Formula  Symmetry  Case  Functional  Remark  Result  experimental value
orthorhombic HfSnO4  Cmmm  -  r2SCAN  -  volume per atom 12 A^3/atom  -
trigonal Ta2NbC3  P-3m1  neutral vacant carbon site (next to 6 Ta), 24-site supercell, all Δμ = 0 relative to the elemental phases  r2SCAN+SOC  doubtful: it includes the strain energy of another functional's geometry  E_form 0.8 eV  -
ScBi2SbTe6  -  Pb substituting for Bi (site 2 of 2) in a sheet, 1 in 4  PET-MAD-S 1.6 (machine-learned potential)  -  substitution energy E_sub -0.3 eV  -
hexagonal Pt2Si3(11-20) slab  P6_3/mmc  film 5.9 angstroms in thickness  PBE  -  E_vac − EF 4.9 eV  -
orthorhombic W2MoSi6(001) slab  C222  film 13.2 angstroms in thickness  revPBE  doubtful: it includes the strain energy of another functional's geometry  surface formation energy 1.9 J/m^2  -
tetragonal Ta2AgAl5  P4/mmm  lead atom occupying a silver lattice site, 1-in-4 replacement  r2SCAN  -  substitution energy E_sub -0.4 eV  -
trigonal WMoSe3Te  P3m1  neutral vacant selenium site (site 2 of 6), 36-site supercell, all Δμ = 0 relative to the elemental phases  PBE+D3(BJ)  -  E_form 3.2 eV  -
trigonal MnFeNi  P3m1  -  SevenNet-l3i5 (machine-learned potential)  -  modulus of rigidity (Hill average) 113.0 GPa; Hill Young's modulus EH 287.2 GPa; single-crystal elastic constant C11 362.4 GPa; single-crystal elastic constant C12 126.6 GPa; single-crystal elastic constant C13 103.2 GPa; single-crystal elastic constant C33 494.5 GPa  MnFeNi (alloy, Fm-3m): shear modulus = 76.1 GPa (293 K)
cementite (iron carbide)  -  (100) facet, film 5.0 angstroms in thickness  PBE  -  average nearest-neighbor distance ⟨dNN⟩ 1.949 Å; geometric slab thickness excluding atomic radii 4.282 Å; shortest interatomic distance 1.909 Å  -
monoclinic Al2InGa3P6  Cm  -  PET-MAD-S 1.6 (machine-learned potential)  -  ΔHf -0.4 eV/atom  -
VOCl  Pmmn  sheet, 1 layer  rev-vdW-DF2  -  average DOS within approximately ±0.2 eV of the Fermi level 0.791 states/eV per atom; degree of spin polarisation around EF 100 %; max. atomic spin moment ms 1.871 μB  -
rhombohedral carbon (C)  R-3m  -  PBE+D2  -  volume per atom 9 A^3/atom  C (Fd-3m): volume = 5.67 Å³/atom (293 K, diffraction)
tetragonal barium manganese arsenide (BaMn2As2)  I4/mmm  -  PBEsol  -  lattice constant a 4.014 Å; c lattice constant 13.05 Å  a = 4.169, c = 13.473 Å (tetragonal ThCr2Si2-type, single crystal, 293 K, single-crystal x-ray diffraction)
rhombohedral LaYAl2O6  R32  -  r2SCAN  -  ΔHf -3.7 eV/atom  -
Nb6AlGa  Pm-3  Zn substituting for Ga, 1 in 4  PBEsol  -  substitution energy E_sub 0.9 eV  -
monoclinic TiFe2Ni3O8  C2/m  -  CHGNet 0.3.0 (machine-learned potential)  -  volume per atom 11 A^3/atom  -